DFT results

At the r²SCAN level, the As1 In3 P1 Sb1 (010) surface (Imm2) (4.4 Å thick layer) shows an electron affinity of 3.69 eV. At the HSEsol level, the zincblende Si0.5Ge0.5 (110) surface (H-terminated 11.9 Å slab) shows a VBM depth below vacuum of 4.93 eV. At the PBEsol level, a Se atom occupying a S lattice site in a sheet of S2 Zr1 (substitution level 1/24) shows a cell length a of 3.637 Å, a thickness excluding van der Waals radii of 3.098 Å, an average distance from the dopant site to its 3 nearest neighbors of 2.684 Å and a change in the in-plane area per atom of 0.231 %. As measured, P2 Pd3 S8 (P-3m1) has a band gap of 2.12 eV. At the r²SCAN+D3(BJ) level, P2 Pd3 S8 (P-3m1) shows a calculated band-gap energy of 1.69 eV. When Al1 Sb1 (F-43m) is measured, the shear modulus is 32.5 GPa (isotropic average), the Young's modulus is 79.4 GPa (zincblende, isotropic polycrystal average), the C11 is 89.39 GPa (sphalerite, 300 K, ultrasonic wave propagation), the C12 is 43.4 GPa (cubic), the C44 is 41.5 GPa (single crystal, 298 K, adiabatic) and the Poisson's ratio is 0.26 (polycrystal, 298 K). At the PBE+D3(BJ) level, Al1 Sb1 shows a Hill shear modulus of 30.25 GPa, an E_Hill of 76.90 GPa, an elastic stiffness constant C11 of 83.46 GPa, an elastic stiffness constant C12 of 42.23 GPa, an elastic stiffness constant C44 of 39.12 GPa and a Poisson's ratio (Hill) of 0.271. At the PBEsol level, ordered Na0.5Li0.5TaO3 (R3) (remark: doubtful) shows a conduction-band effective mass of 0.84 m₀. At the r²SCAN level, the ordered ZnS0.8Te0.2 (100) surface (I-4m2) (3.9 Å thick layer) (remark: doubtful: the cells may differ in a second way, such as a distortion that only some of them made, so their differences needn't come from the stated change) shows an electron affinity of 2.93 eV. According to PBE+D3(BJ)+SOC, an As atom occupying a Se lattice site in Cu2 Se1 (Cmcm) (x_As = 25%) has a density of electronic states g(E) within roughly 0.4 eV on either side of the Fermi level of 0.186 states/eV per atom. According to LDA, a free-standing 2D crystal of Mo3 S5 Se1 (Cm) (1-layer) has a formation energy per atom of -0.98 eV/atom. According to r²SCAN, ordered Zn0.6Cd0.4S0.6Se0.4 (Cm) has a conduction-band effective mass of 0.15 m₀. According to optB88-vdW, neutral Li at an interstitial site in Bi2 Ge1 Te4 (R3m) (relative to the pure elements, supercell of 28 atoms) (remark: doubtful: it includes the strain energy of another functional's geometry) has a formation energy E_f of -0.87 eV. At the HSE06 level, the (10-10) surface of Sc2InGaO6 (P-3m1) (11.7 Å film) shows a calculated band-gap energy of 3.40 eV. According to PBEsol, the C1 N2 Nb2 W1 (010) surface (Amm2) (5.9 Å thick layer) has a specific surface energy of 3.13 J m⁻². At the PBE level, a neutral O interstitial in RuO2 (P42/mnm) (24-atom cell) shows a density of electronic states g(E) within roughly 0.4 eV on either side of the Fermi level of 0.636 states/eV per atom. According to MACE-MPA-0+D3(BJ) (machine-learned potential), ordered NaTa0.5Nb0.5O3 (C2) has a cell volume per atom of 13.6 Å^3/atom. At the PBEsol level, B1 Fe1 Ni1 (Fmmm) shows a net magnetization of 0.55 μB/atom. According to rev-vdW-DF2, a free-standing 2D crystal of Bi2 Ge1 Se1 Te3 (R3m) (layer count 2) has a mean nearest-neighbor separation of 2.976 Å, a thickness excluding van der Waals radii of 24.51 Å and an average spacing between neighboring layers of 13.45 Å. At the PBEsol level, a neutral In vacancy defect (site 3 of 5) in ordered In0.625Al0.375N (Cm) (32 atoms/cell) shows a mean radial shift ⟨Δr⟩ of the defect's first neighbours (negative if inward) of 0.124 Å and a max. displacement of host atoms of 0.182 Å. According to PBEsol, the ordered Cd0.5Zn0.5S (11-20) surface (R3m) (9.9 Å thick layer) has a calculated lowest direct band-gap energy E_dir of 1.855 eV. At the r²SCAN+rVV10 level, a neutral Ge vacancy defect (site 5 of 6) in Ge6 Si5 Sn1 (P3m1) (48 atoms/cell) (remark: doubtful: the moment doesn't fit the electron count, so bands are partly filled on this k-mesh) shows a total spin moment ms of the cell of 1.556 μ_B and a largest atomic spin magnetic moment of 0.200 μ_B. According to LDA, Ta2NbSi6 (C222) has a density of electronic states g(E) within roughly 0.2 eV on either side of the Fermi level of 0.373 states/eV per atom. At the PBEsol level, an In atom occupying a Cd lattice site in B1 CdO (x_In = 6.25%) shows a density of electronic states g(E) within roughly 0.4 eV on either side of the Fermi level of 0.037 states/eV per atom. At the PBE+D3 level, N substituting for O (site 4 of 4) in PbGe2SiO8 (C2) (6.25% N) shows a total spin moment ms of the cell of 1 μ_B and a largest atomic spin magnetic moment of 1.000 μ_B. At the PBE level, the Nb2 W5 (001) surface (C2/m) (15.7 Å thick layer) shows a density of electronic states g(E) within roughly 0.2 eV on either side of the Fermi level of 0.657 states/eV per atom.